DFT results

Calculations on Cu2STe (R3m) with revTPSS yield an atomic volume of 20.5 Å3/atom. Calculations on magnesium selenide (MgSe) (P42/mnm) with r2SCAN yield an atomic volume of 27.4 Å3/atom. In the lab, Au2Ga (Cmc21) shows a volume of 16.81 Å³/atom (diffraction). Calculations on Au2Ga (P63/mmc) with LDA yield an atomic volume of 18.3 Å3/atom. Calculations on Mg3Pb4S7 (R-3m) (+0.75% uniaxial strain along [0001]) with r2SCAN yield an atomic volume of 22.7 Å3/atom. Calculations on Cu7Si (Fm-3m) with HSE12s yield an atomic volume of 12.0 Å3/atom. Calculations on LaYSe2 (P4/mmm) with LDA yield an atomic volume of 24.7 Å3/atom. In the lab, PdSe (P42/mbc) shows a volume of 19.50 Å³/atom (153 K, diffraction). With PBEsol, we obtain for PdSe (P42/mmc) an atomic volume of 21.4 Å3/atom. With PBEsol, we obtain for CuAuAl2S4 (I-4) an atomic volume of 19.2 Å3/atom. Calculations on AlNbO4 (I-4m2) (+1% biaxial strain in the (001) plane) with SCAN yield an atomic volume of 11.4 Å3/atom. With PET-OMAD-S (machine-learned potential), we obtain for PbSn2Se3 (C2/m) an atomic volume of 27.0 Å3/atom. With PBEsol, we obtain for Zr4RuAlC2 (P-6m2) an atomic volume of 16.1 Å3/atom. With r2SCAN, we obtain for Rh4Sn7Pb (P-43m) an atomic volume of 21.7 Å3/atom. With PBEsol, we obtain for Sr2BiBr2 (I4/mmm) an atomic volume of 34.9 Å3/atom. Calculations on GaAl2N3 (P63mc) with PBEsol yield an atomic volume of 10.8 Å3/atom. With PBEsol, we obtain for Li2ZnGeS2Se2 (C2) an atomic volume of 20.9 Å3/atom. With r²SCAN+D3(BJ)+SOC, we obtain for H2InI5 (P1) an atomic volume of 36.3 Å3/atom.